Computed values

Formula & Symmetry & Case & Method & Remark & Result & experimental value \\
\hline
Lu3ScSb4 & Pm-3m & +3% uniaxial strain along [111] & DFT (LDA) & doubtful & energy relative to the unstrained cell 2.811 meV/atom & - \\
Cu3Pb & Pmmn, orthorhombic & - & DFT-PBEsol & - & density of states within about 0.2 eV of the Fermi level 0.294 states/eV per atom & - \\
K2HgSiTe4 & P4/nbm, tetragonal & ordering with P-42m symmetry, 100% of pairs unlike & DFT (LDA) & - & hole mass (harmonic mean over directions) 1.005 m_e & - \\
SnPbTi2O6 & Amm2, orthorhombic & - & DFT-HSE06 & - & calculated smallest direct gap 2.634 eV & - \\
AlSe & I4/mmm, tetragonal & - & DFT-PBEsol & doubtful: the gap is so narrow that the bands may be crossed or inverted & calculated band gap 0.09 eV & - \\
ordered IrIn0.2Al0.8 & P4/mmm, tetragonal & - & PET-OMAD-S (machine-learned potential) & - & lowest optical phonon at the zone centre (negative if imaginary) 47.25 cm⁻¹ & - \\
K2Zr2O5 & C2/m, monoclinic & - & DFT-HSE06 & - & calculated band gap 5.27 eV & - \\
Ga2B2N3P & R3m & - & r2SCAN+rVV10 & - & lattice constant a 2.737 Å; lattice constant c 37.91 Å; density 4.739 g/cm³; mean distance to the nearest neighbour 1.739 Å & - \\
Zn2Sb2O7 & C2/m, monoclinic & uniaxial [001] strain of -1.2% & DFT-HSE06 & - & volume 14.5 Å³/atom & - \\
ScSnIO6 & P312 & - & WC & - & formation energy -1.52 eV/atom & - \\
anatase TiO2 & - & +2% (001) biaxial strain & PBEsol+U & - & volume 11.8 Å³/atom & unstrained TiO2 (I41/amd): volume = 11.17 Å³/atom (diffraction) \\
Ni9ZnSb2 & P4/mmm, tetragonal & - & DFT-r2SCAN & - & density of states within about 0.4 eV of the Fermi level 0.585 states/eV per atom; spin polarisation near the Fermi level -18.99 %; shear modulus (Hill average) 85.57 GPa; Young's modulus (Hill average) 222.8 GPa; elastic constant C11 285.7 GPa; elastic constant C12 133.6 GPa & - \\